{"formula": "Ga₄TeSeS₂", "sg": "Cm, no. 8", "xc": "MS2", "remark": "doubtful: it includes the strain energy of another functional's geometry", "ΔE_f [eV atom⁻¹]": -0.54}
{"formula": "Sn₂ZnO₃", "sg": "P2₁/m, no. 11", "case": "ultrathin sheet, 2 layers", "xc": "PBE+D3", "valence band maximum below the vacuum level [eV]": 4.80}
{"formula": "ordered AlP₀.₆As₀.₄", "sg": "Imm2, no. 44", "xc": "PBE", "remark": "doubtful", "electron band mass [m_e]": 0.34}
{"formula": "HgZn₄Se₂STe₂", "sg": "R3m, no. 160", "xc": "PBEsol", "remark": "doubtful: the k-mesh, or the interpolation on it, may be too coarse", "a-axis lattice constant [Å]": 4.170, "c-axis lattice parameter [Å]": 50.48, "theoretical density [g cm⁻³]": 5.945, "avg. NN distance r_NN [Å]": 2.477, "average nearest-neighbor distance around Se (CN = 4) [Å]": 2.490, "average nearest-neighbor distance around S (CN = 4) [Å]": 2.435}
{"formula": "beta-Sn₃N₄", "sg": "P6₃/m, no. 176", "case": "C(N) (site 1 of 2), 6.25% C", "xc": "PBE0@PBE", "computed maximum bandgap in the neighbourhood of the Fermi energy [eV]": 2.041, "computed energy gap between occupied and unoccupied states [eV]": 2.041, "net spin magnetic moment per cell [μ_B]": 1, "largest atomic spin magnetic moment [μ_B]": 0.244, "experiment": "undoped Sn3N4 (γ, spinel, Fd-3m): band gap = 1.6 eV (direct, approximate)"}
{"formula": "Ta₃TiSi₈", "sg": "C222, no. 21", "case": "neutral Hᵢ, 24-atom cell", "xc": "r2SCAN", "maximum host-atom displacement Δr_max [Å]": 0.168}
{"formula": "SnSSe", "sg": "P3m1, no. 156", "xc": "PET-OMAD-S+D3(BJ) (machine-learned potential)", "ΔE_f [eV atom⁻¹]": -0.47}
{"formula": "(11-20) Al₂GaP₂As surface", "sg": "P3m1, no. 156", "case": "7.8 Å film", "xc": "PBEsol", "valence band maximum below the vacuum level [eV]": 5.48}
{"formula": "ordered Sn₀.₇₅Ge₀.₂₅O₂", "sg": "C222, no. 21", "xc": "PBEsol", "relative permittivity ε_r (electronic contribution, averaged over directions)": 4.215, "polarization-averaged long-wavelength refractive index": 2.053}
{"formula": "CdCl2-type CoCl2", "sg": "R-3m", "xc": "vdW-DF-cx", "volume [Å3/atom]": 19.8, "experiment": "volume = 21.09 Å³/atom (diffraction)"}
{"formula": "Cs₂PtCl₃F₃", "sg": "Fmm2, no. 42", "xc": "PBEsol", "relative permittivity ε_r (electronic contribution, averaged over directions)": 2.789, "polarization-averaged long-wavelength refractive index": 1.670}
{"formula": "(001) HfTa₂Si₆ surface", "sg": "C222, no. 21", "case": "19.9 Å film", "xc": "LDA", "remark": "doubtful: it includes the strain energy of another functional's geometry", "surface energy per unit area [J/m2]": 2.78}
{"formula": "CoFe", "sg": "Cmmm", "case": "(010) surface, 8.0 Å film", "xc": "PBEsol", "electronic DOS in a window of about ±0.2 eV centered on the Fermi energy [states/eV per atom]": 0.942, "spin polarisation in the vicinity of the Fermi level [%]": -64.58, "largest atomic spin magnetic moment [μ_B]": 2.814}
{"formula": "Y₃LuO₃S₃", "sg": "Pm, no. 6", "xc": "MACE-MPA-0 (machine-learned potential)", "ΔE_f [eV atom⁻¹]": -2.85}
{"formula": "(010) Mg₂HgZnSe₄ surface", "sg": "Cm, no. 8", "case": "6.3 Å film", "xc": "SevenNet-l3i5+D3(BJ) (machine-learned potential)", "surface energy per unit area [J/m2]": 0.51}
{"formula": "theta-Al₂O₃", "sg": "C2/m, no. 12", "xc": "PBE", "a-axis lattice constant [Å]": 11.97, "b-axis lattice constant [Å]": 2.950, "c-axis lattice parameter [Å]": 5.689, "theoretical density [g cm⁻³]": 3.475, "avg. NN distance r_NN [Å]": 1.810, "angle between the a and c axes of the conventional cell [°]": 104.0, "experiment": "a = 11.854, b = 2.904, c = 5.622 Å (neutron powder diffraction, on the paper's own axes), density = 3.6 g/cm³ (θ, approximate value)"}
{"formula": "(110) Si₃C surface", "sg": "Imm2, no. 44", "case": "6.5 Å film", "xc": "r2SCAN", "work function φ [eV]": 4.71}
{"formula": "ordered GeS₀.₅Se₀.₅", "sg": "Pmc2₁, no. 26", "case": "ultrathin sheet, 2 layers", "xc": "LDA", "remark": "doubtful", "valence band maximum below the vacuum level [eV]": 4.98, "experiment": "GeS0.5Se0.5 (alloy, Pnma): ionisation energy = 5.6 eV (XPS)"}
{"formula": "Ge5Si3", "sg": "P3m1", "case": "neutral H interstitial, 32-atom cell", "xc": "PBE", "remark": "doubtful", "net spin magnetic moment per cell [μ_B]": 0.248, "largest atomic spin magnetic moment [μ_B]": 0.019}
{"formula": "(010) PbSi₂Ge₃ surface", "sg": "Imm2, no. 44", "case": "12.2 Å film", "xc": "PBEsol", "avg. NN distance r_NN [Å]": 2.470, "slab thickness between the outermost nuclei [Å]": 11.52, "minimum interatomic distance [Å]": 2.391}
{"formula": "KNdTe₂", "sg": "R-3m, no. 166", "xc": "r²SCAN+D4", "total magnetic moment per atom [μB per atom]": 0.75}
{"formula": "GaAl₂Sb₃", "sg": "P3m1, no. 156", "case": "Sn(Al) (site 1 of 2), 1 in 8", "xc": "PET-OMat-S (machine-learned potential)", "substitution energy E_sub [eV]": 0.64}
{"formula": "ordered Hf₀.₈Zr₀.₂N", "sg": "Cm, no. 8", "case": "neutral V(Hf) (site 1 of 4), 30-atom cell, from the pure elements", "xc": "SevenNet-0 (machine-learned potential)", "energy of formation [eV]": 2.23}
{"formula": "MgCdGe₂P₄", "sg": "I-4, no. 82", "xc": "MACE-MPA-0+D3(BJ) (machine-learned potential)", "volume [Å3/atom]": 21.9}
{"formula": "auricupride (AuCu₃)", "case": "(111)-oriented surface, 8.6 Å film", "xc": "PW91", "work function φ [eV]": 4.94}
{"formula": "(11-20) Mg₂AsI surface", "sg": "R3m, no. 160", "case": "8.9 Å film", "xc": "PW91", "remark": "doubtful: it includes the strain energy of another functional's geometry", "surface energy per unit area [J/m2]": 0.26}
{"formula": "Na₄Ta₂NbBiO₁₂", "sg": "I4/mmm, no. 139", "xc": "PBE", "remark": "doubtful: the cell and its end members may not have kept one structure", "mixing enthalpy with respect to P4/mmm Na₂TaNbO₆ and P4/mmm Na₂TaBiO₆ [meV/atom]": -10.65}
{"formula": "AlNi", "sg": "P4/mmm", "xc": "PBEsol", "remark": "doubtful: the cell and its end members may not have kept one structure", "ΔH_mix from the Fm-3m end members Al and Ni [meV/atom]": -655.5}
{"formula": "CuPt-ordered InGaAs2", "sg": "R3m", "case": "(11-20) surface, 8.4 Å film", "xc": "HSEsol", "computed smallest valence-to-conduction band gap at the same k-point [eV]": 1.516, "experiment": "bulk Ga0.5In0.5As (alloy, F-43m): band gap = 0.81 eV"}
{"formula": "MnP-type NiSi", "case": "under -0.5% of biaxial strain in the (001) plane", "xc": "LDA", "electronic DOS in a window of about ±0.4 eV centered on the Fermi energy [states/eV per atom]": 0.272}
{"formula": "GeBi₂Se₂Te₂", "case": "neutral V(Ge) in a sheet, 28-atom cell", "xc": "PBE", "work function φ [eV]": 5.16}
{"formula": "SnGeSb₄Te₈", "sg": "C2/m, no. 12", "xc": "PET-MAD-S 1.6 (machine-learned potential)", "remark": "doubtful: it includes the strain energy of another functional's geometry", "ΔE_f [eV atom⁻¹]": -0.14}